Simulation summary

## titanium nitride (TiN), (100) surface
RPBE results
energy of hydrogen adsorption with the revised Perdew–Burke–Ernzerhof (RPBE) functional: 0.396 eV

## trigonal neodymium oxysulfide (Nd2O2S) in P-3m1, no. 164
hybrid DFT (HSE06) results
remark: 4f levels left out
computed E_g: 3.91 eV
observed: band gap = 4.28 eV (optical band gap)

## monoclinic Mg2HgTe3 in Cc, no. 9
DFT (r2SCAN) results
density: 5.10 g cm⁻³
ΔE vs. competing phases: 11 meV/atom
crystal binding energy relative to isolated atoms: 2.55 eV per atom

## TiO(SO4) in Pnma
hybrid DFT (HSE06) results
computed E_g: 3.71 eV